formula	space group	case	method	remark	result	experiment
ordered Sn0.6Si0.4	R-3m	under 1.5 GPa pressure	DFT (r2SCAN)	-	volume 28.0 Å^3/atom	-
PtNi2Al3	P4/mmm	with the lattice vectors of MnNi2Al3	DFT (r2SCAN)	-	electronic density of states near the Fermi level (within about 0.4 eV) 0.394 states/eV per atom	-
W3Ta2MoAl2	Pm	-	rSCAN	doubtful: it includes the strain energy of another functional's geometry	ΔEf -0.18 eV atom⁻¹	-
Sc3Ni2Cd	P4/mmm	-	DFT (r2SCAN)	doubtful	second-order elastic constant C11 133.9 GPa; second-order elastic constant C12 78.15 GPa	-
Cu9In2Ge	P4/mmm	-	DFT-PBEsol	without LO-TO splitting	highest Γ-point phonon frequency 220 cm⁻¹	-
LuNbSe4	C2/c	biaxially strained by +0.5% in the (001) plane	DFT (r2SCAN)	-	cell parameter a 8.116 angstrom; unit-cell parameter b 14.09 angstrom; cell length c 6.406 angstrom; ρ 6.631 g/cc; mean nearest-neighbour (NN) spacing 2.568 angstrom; perpendicular strain ε⊥ along the (001) normal -0.393 %	-
VAu5Ag2	I4/mmm	-	SevenNet-0 (machine-learned potential)	-	second-order elastic constant C44 16.43 GPa; isotropic Poisson ratio (VRH) 0.448; vL (polycrystal) 3.031 km s⁻¹; vt (polycrystal) 0.928 km s⁻¹; elastic Debye temperature θD 121.0 K	-
ZnTe	P-3m1	-	HSE06+D3(BJ)	-	volume 26.6 Å^3/atom	ZnTe (F-43m): volume 28.08 Å³/atom (diffraction)
Ba5Ga5Al	P-6m2	-	PET-OMAD-S (machine-learned potential)	-	lowest zone-center optical phonon frequency (negative if imaginary) 46.67 cm⁻¹	-
bismuth disulfide	C2/m	under 2 GPa pressure	hybrid DFT (HSE06)	-	cell parameter a 15.70 angstrom; unit-cell parameter b 3.985 angstrom; cell length c 11.25 angstrom; ρ 6.509 g/cc; mean nearest-neighbour (NN) spacing 2.418 angstrom; shortest center-to-vertex distance in the S coordination polyhedron 2.034 angstrom	-
Pb2HgO2Cl2	C2/m	biaxially strained by +1.2% in the (010) plane	DSH	-	theoretical band gap 3.90 eV	-
UNi6Ge6	P6/mmm	-	DFT (r2SCAN)	-	total magnetic moment per atom 0.23 μB per atom	-
Rb2NiBr5	I4mm	-	DFT (r2SCAN)	-	highest spin moment of any atom 0.898 μ_B	-
Sn2TiSSe5	P3m1	-	r2SCAN+rVV10	-	harmonic average of the effective mass of holes over crystal directions 0.929 m₀; GH 20.96 GPa; Young's modulus (Voigt–Reuss–Hill average) 52.26 GPa; second-order elastic constant C11 120.5 GPa; second-order elastic constant C12 30.76 GPa	-
TiCuAl2	P4/mmm	-	hybrid DFT (HSE06)	doubtful: it includes the strain energy of another functional's geometry	ΔEf -0.37 eV atom⁻¹	-
Zr2CoNi3Ge3	Amm2	biaxially strained by -1% in the (001) plane	DFT (r2SCAN)	-	longest Ni–X distance (X = first-shell neighbor) 2.915 angstrom; perpendicular strain ε⊥ along the (001) normal 0.759 %	-
In6As5Sb	P3m1	-	r2SCAN+D3(BJ)	-	volume 29.2 Å^3/atom	-
Cu4ZnHgSn2Se6Te2	Cm	+1.5% [010] uniaxial strain	hybrid DFT (HSE06)	-	theoretical lowest direct band-gap energy E_dir 0.415 eV	-
Ca2NiGa3Al4	P-4m2	-	DFT (r2SCAN)	-	electronic density of states near the Fermi level (within about 0.2 eV) 0.322 states/eV per atom	-
Pt5S5O3	Cm	-	HSEsol	-	volume 17.1 Å^3/atom	-
Ba3Be3As2PH3	R3	biaxially strained by +0.8% in the (10-10) plane	hybrid DFT (HSE06)	-	volume 18.1 Å^3/atom	-
HfPdAgAl	F-43m	-	MACE-MPA-0 (machine-learned potential)	without LO-TO splitting	highest Γ-point phonon frequency 217 cm⁻¹	-
NbMo2S3Se3	P3m1	ε = +1% along [1-100], all other strain components zero	r2SCAN+rVV10	-	electronic density of states near the Fermi level (within about 0.2 eV) 0.306 states/eV per atom	-
ordered Hf0.5Zr0.5N	P-6m2	-	GW (G₀W₀@PBE)	-	electronic density of states near the Fermi level (within about 0.2 eV) 0.259 states/eV per atom	-
Ti3TaAl2C2	P3m1	-	DFT (r2SCAN)	-	cell parameter a 3.055 angstrom; cell length c 13.80 angstrom; ρ 5.991 g/cc; mean nearest-neighbour (NN) spacing 2.306 angstrom; shortest center-to-vertex distance in the Ti coordination polyhedron 2.102 angstrom; longest Ti–X distance (X = first-shell neighbor) 2.113 angstrom	-
Ta4AlW5	P4/mmm	biaxially strained by -1.2% in the (100) plane	MACE-MPA-0 (machine-learned potential)	-	E_strained − E_unstrained 6.480 meV/atom; average in-plane stress (tensile positive) -5.269 GPa	-
Fe3Pd3Pt2	Pmmm	with the lattice vectors of Fe3Pd3Ni2	TPSS	-	electronic density of states near the Fermi level (within about 0.2 eV) 0.697 states/eV per atom; spin polarization near EF -38.86 %; highest spin moment of any atom 3.057 μ_B	-
HgZn3Se2Te2	R3m	-	MACE-MPA-0 (machine-learned potential)	-	bulk elastic modulus 44 GPa	-
chalcopyrite CuGaSe2	I-42d	+3.6% shear strain between [110] and [001]	hybrid DFT (HSE06)	-	theoretical lowest direct band-gap energy E_dir 1.331 eV; E_strained − E_unstrained 3.780 meV/atom; σ_shear 1.526 GPa	unstrained CuGaSe2 (chalcopyrite, I-42d): band gap 1.68 eV
LuZrN2	P4/mmm	-	HSE12	-	electronic density of states near the Fermi level (within about 0.2 eV) 0.153 states/eV per atom; avg. Fermi velocity vF 12.14 10⁵ m/s	-
Ag2UO4	Cmmm	-	r2SCAN+D3(BJ)	doubtful	mean high-frequency relative permittivity 5.178; zero-frequency electronic refractive index (directional average) 2.276	-
Cr3Al4	I4/mmm	(001) biaxial strain, ε∥ = -2.4%, ε⊥ = 0	SCAN	-	total magnetic moment per atom 0.30 μB per atom	-